Simulation summary

compound, symmetry, case, functional, volume [Å³/atom], experiment
sodium hexafluoroaluminate, "I4/mmm, #139", at 15 GPa, r2SCAN meta-GGA, 12, Na3AlF6 (P21/c) at ambient pressure: volume 11.75 Å³/atom (diffraction)